DFT results

formula & symmetry & system & functional & remark & result & lab value \\
\hline
CSi$_{3}$ & P3m1, no. 156 & (11$\bar{2}$0) slab, 8.4 Å film & PET-OMAD-S (machine-learned potential) & - & γ$_{surf}$ 0.78 J/m² & - \\
Ti3Ta2Si3 & Ama2 & - & PET-OMAD-S (machine-learned potential) & - & G$_{H}$ 71.84 GPa; VRH Young's modulus 187.5 GPa; Poisson's ratio (Voigt–Reuss–Hill average) 0.305 & - \\
HgZn$_{2}$S$_{2}$Se & Imm2, no. 44 & - & PBE+D4 & doubtful & direction-averaged hole mass m$_{h}$ (harmonic mean) 0.228 mₑ & - \\
Al$_{2}$Cu & - & (100) thin film, about 9 Å thick, with Co for the outermost Al & GGA-PBE & - & electronic DOS in a window of about ±0.2 eV centered on the Fermi energy 0.684 states/eV per atom; maximum atom-resolved spin moment 0.577 μB & - \\
Ti$_{2}$CN & R$\bar{3}$m, no. 166 & - & rev-vdW-DF2 & - & electronic DOS in a window of about ±0.2 eV centered on the Fermi energy 0.324 states/eV per atom; average v$_{F}$ 6.103 10⁵ m/s & - \\
AgCuSn & I4/mmm & - & GGA-PBEsol & - & volume per atom 17.5 Å³/atom & - \\
scheelite-type silver perrhenate & - & (001) slab, 11.3 Å film & SCAN & - & ionization energy 7.36 eV & - \\
Na$_{2}$HF & P4/mmm, no. 123 & - & GGA-PBEsol & - & G$_{H}$ 25.52 GPa; VRH Young's modulus 61.85 GPa; energy relative to the composition-weighted average of NaF and NaH in their Fm$\bar{3}$m forms 8.507 meV atom⁻¹; Poisson's ratio (Voigt–Reuss–Hill average) 0.212; longitudinal acoustic velocity (polycrystalline average) 5.740 km s⁻¹; v$_{t}$ (polycrystal) 3.471 km s⁻¹ & - \\
TaMoS$_{4}$ & P$\bar{6}$m2, no. 187 & neutral missing tantalum atom, 24-atom cell, from the pure elements & optB86b-vdW & doubtful: it includes the strain energy of another functional's geometry & formation energy 5.31 eV & - \\
KMnS$_{2}$ & C2/c, no. 15 & (001) slab, 4.9 Å film & GGA-PBE & - & total magnetic moment per atom 1.00 μB per atom & - \\
GaAlSe$_{3}$ & Cc, no. 9 & (010) slab, 13.7 Å film & HSE06@PBE & - & ionization energy 6.58 eV & - \\
Ga3AlAs2Sb2 & P3m1 & (11-20) surface, 8.4 Å film & GGA-PBE & - & ionization energy 4.97 eV & - \\
In$_{3}$P$_{2}$As & P3m1, no. 156 & (11$\bar{2}$0) slab, 6.4 Å film & PBE+D3(BJ) & - & EA 4.34 eV & - \\
K2MgCl4 & I4/mmm & (100) surface, 4.9 Å film & PBE+D3(BJ) & - & computed minimum vertical band gap 5.018 eV & - \\
GaAlSb$_{2}$ & R3m, no. 160 & - & SevenNet-0 (machine-learned potential) & - & volume per atom 30.2 Å³/atom & - \\
LaAl$_{2}$Ge$_{2}$ & P$\bar{3}$m1, no. 164 & under -1.5% of biaxial strain in the (0001) plane & PBE+D3 & - & electronic DOS in a window of about ±0.4 eV centered on the Fermi energy 0.339 states/eV per atom & - \\
Ca$_{6}$Ag$_{6}$As$_{5}$P & P$\bar{6}$, no. 174 & - & PET-OMat-S (machine-learned potential) & - & B$_{0}$ 60 GPa & - \\
CsNaH$_{2}$O$_{2}$ & Pm, no. 6 & neutral missing sodium atom, 48-atom cell & MS2 & - & computed max. energy gap near E$_{F}$ 2.874 eV; computed gap between the highest occupied and lowest unoccupied levels 0.000 eV & - \\
BaSrBi & Imm2, no. 44 & (010) slab, 5.3 Å film & GGA-PBE & - & γ$_{surf}$ 0.33 J/m² & - \\
rock-salt calcium selenide & - & (110) slab, 6.2 Å film & r²SCAN & - & EA 2.56 eV & CaSe (Fm-3m): electron affinity = 2.32 eV (temperature dependence of conductivity and thermionic emission) \\
LiAg$_{2}$ & P2/m, no. 10 & neutral missing lithium atom, 24-atom cell & r²SCAN & - & electronic DOS in a window of about ±0.4 eV centered on the Fermi energy 0.253 states/eV per atom & - \\
SnSiGe & Cm, no. 8 & (010) slab, 8.4 Å film, hydrogen-capped & GGA-PBEsol & doubtful: it includes the strain energy of another functional's geometry & surface energy γ relative to the bulk crystal and gas-phase H$_{2}$ 0.285 J/m² & - \\
CoFe & Cmme, no. 67 & (010) slab, 6.0 Å film & GGA-PBE & - & WF 4.83 eV & - \\
Ca$_{2}$N (dicalcium nitride) & - & (11$\bar{2}$0) thin film, about 9 Å thick & r²SCAN & - & electronic DOS in a window of about ±0.2 eV centered on the Fermi energy 0.293 states/eV per atom & - \\